tantalum disulfide (#166) was studied in r2SCAN+rVV10 (remark: metallic, and in good metals electrons carry most of the heat), where its bulk over shear modulus equals 1.66, its longitudinal sound speed equals 3.54 km/s, its transverse sound speed equals 2.05 km/s, its mean sound speed equals 2.27 km/s, its Debye temperature equals 251 K and its minimum lattice thermal conductivity equals 0.58 W/(m K). Experiment gives TaS2 (2H, P63/mmc) a Debye temperature of 236 K (calorimetric, specific heat).
manganese monosilicide (#14) was studied in DFT-r2SCAN, where its elastic constant (C11) equals 325 GPa, its elastic constant (C12) equals 102 GPa, its elastic constant (C13) equals 150 GPa, its elastic constant (C22) equals 378 GPa, its elastic constant (C23) equals 96.4 GPa and its elastic constant (C33) equals 263 GPa.
SrAu2Sn2 (C2/m) was studied in DFT-r2SCAN, where its plasma frequency equals 5.53 eV, its rms Fermi velocity equals 8.83 ×10⁵ m/s, its resistivity times mean free path equals 14.7 ×10⁻¹⁶ Ω m², its lowest plasma frequency equals 5.28 eV, its highest plasma frequency equals 5.86 eV and its resistivity times mean free path along best axis equals 13.7 ×10⁻¹⁶ Ω m².
LiNiZnGa (#216) was studied in DFT-r2SCAN, where its mean Bader basin volume (Li) equals 3.0 Å³, its mean Bader basin volume (Ni) equals 15.0 Å³, its mean Bader basin volume (Zn) equals 14.6 Å³ and its mean Bader basin volume (Ga) equals 16.6 Å³.